First-principles data

| Compound | Space group | System | Theory | Remark | Result | lab value |
|---|---|---|---|---|---|---|
| ordered Sn₀.₁Ge₀.₃Si₀.₆ | Imm2 | biaxially strained by -3% in the (100) plane | BEEF-vdW | - | volume per atom 22 A^3/atom | - |
| MgNaP | P4/nmm | - | M05 | - | calculated band gap 3.3 eV | - |
| ordered PbSn₀.₅Ge₀.₅As₂ | I4̄ | - | r²SCAN | - | formation energy from the elements 0.0 eV per atom | - |
| WMo4 | R-3m | - | PBEsol | without LO-TO splitting | highest phonon wavenumber at q = 0 (without LO–TO splitting) 247 cm-1 | - |
| NbN | Cm | - | LDA | - | DOS within ~0.2 eV of EF 0.378 states/eV per atom; avg. Fermi velocity vF 2.701 10⁵ m/s | - |
| AlAgMg₂S₄ | I4̄2m | - | PBEsol | - | directionally averaged hole effective mass (harmonic mean) 1.796 m₀; GH 19.46 GPa; aggregate Young's modulus Y (VRH) 53.04 GPa; elastic tensor component C11 81.38 GPa; elastic tensor component C12 58.10 GPa; elastic tensor component C13 56.58 GPa | - |
| LiNa₂Se₃ | Cm | - | evGW@r2SCAN | - | calculated minimum direct band gap 3.255 eV | - |
| hexagonal Sb₂Te | P3̄m1 | biaxially strained by +2% in the (0001) plane | BEEF-vdW | without LO-TO splitting | highest phonon wavenumber at q = 0 (without LO–TO splitting) 161 cm-1 | Sb2Te (P-3m1): highest zone-centre phonon = 162 cm⁻¹ (film, Raman at room temperature) |
| GeAlSbSe | P3m1 | - | r2SCAN+D3(BJ) | - | formation energy from the elements -0.4 eV per atom | - |
| beta1-AlCu₃ | - | biaxially strained by -1% in the (111) plane | PBEsol | - | lowest optical phonon frequency at Γ (imaginary shown as negative) 160.9 cm-1 | - |
| AlNaTe₂ | I4̄2d | - | MVS | - | calculated band gap 3.5 eV | - |
| CdPbBr₂I₂ | C2/m | strained +2.25% in shear between [010] and [001] | HISS | - | calculated band gap 3.8 eV | - |
| Sc₃YO₆ | R3̄ | - | mBJ | - | calculated band gap 5.3 eV | - |
| CuAgHgSnS4 | I-4 | - | PET-OMat-S (machine-learned potential) | - | bulk modulus K 56 GPa | - |
| InBr | Cmcm | - | AM05 | - | calculated band gap 0.9 eV | band gap = 2.13 eV (an indirect exciton gap, at 2 K, by wavelength-modulated absorption, on a single crystal) |
| CuLaO₂ | P6₃/mmc | biaxially strained by +0.5% in the (0001) plane | PBEsol | - | energy difference ΔE with respect to the unstrained lattice 0.338 meV/atom; mean in-plane stress σ∥ (positive = tensile) 0.863 GPa | - |